First-principles data

With HSE06+BSE, we obtain for rhombohedral Mg2AlNbO6 (space group R3, No. 146) an EB of the lowest-lying direct exciton of 1.313 eV, a first bright exciton energy EX of 4.317 eV and a n at 589 nm including e–h interaction of 2.109. Calculations on hexagonal RbBrF2 (space group P63/mmc, No. 194) (under biaxial strain of +2% in the (0001) plane, other dimensions fixed) with HSE06+BSE yield an EB of the lowest-lying direct exciton of 3.803 eV and a first bright exciton energy EX of 3.137 eV. Calculations on LiHgBiF6 (space group P3) with G0W0+BSE yield an EB of the lowest-lying direct exciton of 1.462 eV, a first bright exciton energy EX of 5.600 eV and a n at 589 nm including e–h interaction of 1.770. With HSE06+BSE, we obtain for wolframite-type magnesium wolframate (space group P2/c, No. 13) an EB of the lowest-lying direct exciton of 1.067 eV, a first bright exciton energy EX of 4.034 eV and a n at 589 nm including e–h interaction of 2.194. When it is measured, the refractive index is 2.016 (at 1064 nm, middle principal value, prisms). Calculations on NaK3Br4 (space group Cmmm) with HSE06+BSE yield an EB of the lowest-lying direct exciton of 0.932 eV, a first bright exciton energy EX of 4.529 eV and a n at 589 nm including e–h interaction of 1.788. With HSE06+BSE, we obtain for orthorhombic ditantalum pentoxide (Ta2O5) (space group Cmmm, No. 65) an EB of the lowest-lying direct exciton of 0.451 eV and a n at 589 nm including e–h interaction of 2.328. Experimentally, Ta2O5 (phase not stated) has a refractive index of 2.27 (at 488 nm). With G0W0+BSE, we obtain for cubic SrPbAlTaO6 (space group F-43m, No. 216) an EB of the lowest-lying direct exciton of 0.612 eV and a n at 589 nm including e–h interaction of 2.425. Calculations on trigonal Cs3YNb2O8 (space group P-3m1, No. 164) with HSE06+BSE yield an EB of the lowest-lying direct exciton of 1.665 eV, a first bright exciton energy EX of 4.511 eV and a n at 589 nm including e–h interaction of 1.899. With HSE06+BSE, we obtain for tetragonal barium lithium orthosilicate (Li2BaSiO4) (space group I-42m, No. 121) an EB of the lowest-lying direct exciton of 0.677 eV, a first bright exciton energy EX of 5.795 eV and a n at 589 nm including e–h interaction of 1.842. With HSE06+BSE, we obtain for monoclinic SrCaI4 (space group P2/m, No. 10) (under biaxial strain of +2% in the (100) plane, other dimensions fixed) an EB of the lowest-lying direct exciton of 0.694 eV and a n at 589 nm including e–h interaction of 2.094. Calculations on monoclinic yttrium orthoniobate (YNbO4) (space group P2/c, No. 13) with G0W0+BSE yield an EB of the lowest-lying direct exciton of 1.082 eV, a first bright exciton energy EX of 4.964 eV and a n at 589 nm including e–h interaction of 2.219. Calculations on tetragonal NaCdAsO4 (space group I-4, No. 82) with HSE06+BSE yield an EB of the lowest-lying direct exciton of 0.929 eV, a first bright exciton energy EX of 3.547 eV and a n at 589 nm including e–h interaction of 1.792. With HSE06+BSE, we obtain for vacancy-ordered double perovskite cesium hexachlorotellurate(IV) (space group Fm-3m, No. 225) an EB of the lowest-lying direct exciton of 0.852 eV, a first bright exciton energy EX of 2.746 eV and a n at 589 nm including e–h interaction of 2.084. Calculations on tetragonal Na2BrF (space group P4/mmm, No. 123) with HSE06+BSE yield an EB of the lowest-lying direct exciton of 1.163 eV, a first bright exciton energy EX of 4.924 eV and a n at 589 nm including e–h interaction of 1.693. With HSE06+BSE, we obtain for rhombohedral barium carbonate (BaCO3) (space group R32, No. 155) an EB of the lowest-lying direct exciton of 2.184 eV and a n at 589 nm including e–h interaction of 1.724. When BaCO3 (Pnma) is measured, the refractive index is 1.6 (pigment). With HSE06+BSE, we obtain for hexagonal LuCuO2 (space group P63/mmc, No. 194) ((10-10) in-plane biaxial strain of -1.5%) (remark: doubtful) an EB of the lowest-lying direct exciton of 0.840 eV and a n at 589 nm including e–h interaction of 2.414. With HSE06+BSE, we obtain for orthorhombic Cs2TlCl3 (space group Immm, No. 71) ((001) in-plane biaxial strain of -0.75%) an EB of the lowest-lying direct exciton of 1.255 eV, a first bright exciton energy EX of 3.838 eV and a n at 589 nm including e–h interaction of 1.933. Calculations on cubic calcium dichloride (CaCl2) (space group Fm-3m, No. 225) with HSE06+BSE yield an EB of the lowest-lying direct exciton of 0.739 eV and a n at 589 nm including e–h interaction of 1.942. As measured, CaCl2 (hydrophilite, Pnnm) has a refractive index of 1.605 (at 589 nm). Calculations on cubic Rb2SeCl6 (space group Fm-3m, No. 225) with HSE06+BSE yield an EB of the lowest-lying direct exciton of 1.064 eV and a first bright exciton energy EX of 2.709 eV. Calculations on GaNbF6 (space group Fm-3m) with HSE06+BSE yield an EB of the lowest-lying direct exciton of 1.960 eV and a n at 589 nm including e–h interaction of 1.715. Calculations on trigonal TiSi2O6 (space group P-31m, No. 162) with HSE06+BSE yield an EB of the lowest-lying direct exciton of 0.943 eV, a first bright exciton energy EX of 3.301 eV and a n at 589 nm including e–h interaction of 2.259. With HSE06+BSE, we obtain for rhombohedral YAsO3 (space group R3m, No. 160) an EB of the lowest-lying direct exciton of 0.975 eV, a first bright exciton energy EX of 4.777 eV and a n at 589 nm including e–h interaction of 2.027. With HSE06+BSE, we obtain for scheelite-type SrMoO4 (space group I41/a) (+4.5% biaxial strain in the (100) plane) an EB of the lowest-lying direct exciton of 1.840 eV, a first bright exciton energy EX of 3.733 eV and a n at 589 nm including e–h interaction of 1.998. In the lab, unstrained SrMoO4 (scheelite, I41/a) shows a refractive index of 1.94 (single crystal). Calculations on orthorhombic disodium acetylide (NaC) (space group Immm, No. 71) with HSE06+BSE yield an EB of the lowest-lying direct exciton of 1.565 eV, a first bright exciton energy EX of 4.125 eV and a n at 589 nm including e–h interaction of 1.829.